Computed values

formula; space group; system; observed; functional; remark; result
NbV₃Fe₄Sb₄; P4̄3m, cubic; -; -; r²SCAN; -; "directionally averaged lattice thermal conductivity κL at 300 K 18.63 W/(m·K); directionally averaged lattice thermal conductivity at 300 K without isotope scattering 18.76 W/(m·K)"
Ni₃Ag₂Bi; P6̄m2, hexagonal; on the lattice of Ni3In2Bi; -; revTPSS; -; near-Fermi-level density of states (DOS, window half-width ≈ 0.2 eV) 0.836 states/eV per atom
Cd₄MnSeTe₄; R3m, rhombohedral; -; -; HSE12s; not the ground state; calculated band gap Eg 1.20 eV
CaAuZn₂Ge; I4mm, tetragonal; -; -; r²SCAN+SOC; -; cell volume per atom 19.2 Å^3/atom
Hg₂MnZnS₂Se₂; P1, triclinic; -1.5% biaxial strain in the (001) plane; -; PBEsol+DMFT; -; calculated band gap Eg 0.91 eV
Mg2Cd3S4Se; Imm2; -0.75% biaxial strain in the (001) plane; -; HSEsol; -; calculated Eg (direct) 2.479 eV
AgCuZnSiSe₄; I4̄, tetragonal; -; -; HSE06; -; calculated band gap Eg 1.93 eV
CdZn₄S₃Se₂; R3m, rhombohedral; -; -; r²SCAN; -; "lowest zone-centre optic mode frequency (negative when imaginary) 36.09 cm⁻¹; ⟨ε∞⟩ 5.823; direction-averaged n(0) 2.413"
KNa₂LaI₆; R3, rhombohedral; +1.5% biaxial strain in the (0001) plane; -; GGA-PBEsol; -; static k value 7.1
CaSnF₆; Fm3̄m, cubic; -; -; GGA-PBEsol; -; cell volume per atom 18.8 Å^3/atom
Hg4MgS5; R-3m; -; -; TPSS; doubtful: it includes the strain energy of another functional's geometry; enthalpy of formation -0.26 eV per atom
NbO₂; Pa3̄, cubic; -; NbO2 (I41/a): volume 11.68 Å³/atom (diffraction); MACE-MPA-0 (machine-learned potential); -; cell volume per atom 11.2 Å^3/atom
Rb2NaLiS2; P-4m2; -; -; GGA-PBEsol; -; static k value 10.2
Sr₆Te₂S₃Se; C2, monoclinic; -; -; MS0; -; calculated band gap Eg 2.50 eV
TiTa₃; Cmcm, orthorhombic; -; -; r²SCAN; doubtful; intrinsic resistivity at 300 K 63.6 μΩ·cm
Rb₂CdF₄; I4/mmm, tetragonal; +0.8% biaxial strain in the (001) plane; -; r²SCAN; -; static k value 11.9
Ru2NiCu; R-3m; -; -; HISS; -; cell volume per atom 12.3 Å^3/atom
MgCd₃HgSe₅; R3m, rhombohedral; -; -; r²SCAN; -; "theoretical density 5.581 g/cm^3; average nearest-neighbor distance 2.633 angstrom; a-axis length 4.321 angstrom; c 52.82 angstrom; average Se-site bond length (4 nearest neighbors) 2.645 angstrom"
Ta3NbRh4In2; Amm2; -; -; GGA-PBEsol; -; near-Fermi-level density of states (DOS, window half-width ≈ 0.2 eV) 0.824 states/eV per atom
Ni₂B; I4/mcm, tetragonal; +2.4% uniaxial strain along [001], other dimensions held; -; GGA-PBEsol; without LO-TO splitting; maximum zone-center phonon frequency (no LO-TO splitting) 484 cm⁻¹
K₂PbF₆; P3̄m1, trigonal; -; -; HSE06; -; cell volume per atom 16.8 Å^3/atom
chalcopyrite MgGeP₂; -; +2.4% uniaxial strain along [001]; -; GGA-PBEsol; -; cell volume per atom 22.1 Å^3/atom
Ba₆Sr₂MgCa₃; Imm2, orthorhombic; -; -; optB88-vdW; doubtful: it includes the strain energy of another functional's geometry; Ba₂SrCa–Ba₂MgCa mixing energy (F4̄3m endmembers as reference) 11.16 meV atom⁻¹
YAu₅; P6̄2m, hexagonal; -; -; r²SCAN; -; "theoretical density 15.57 g/cm^3; average nearest-neighbor distance 2.960 angstrom; a-axis length 5.134 angstrom; c 5.015 angstrom; average Y-site bond length (12 nearest neighbors) 3.003 angstrom"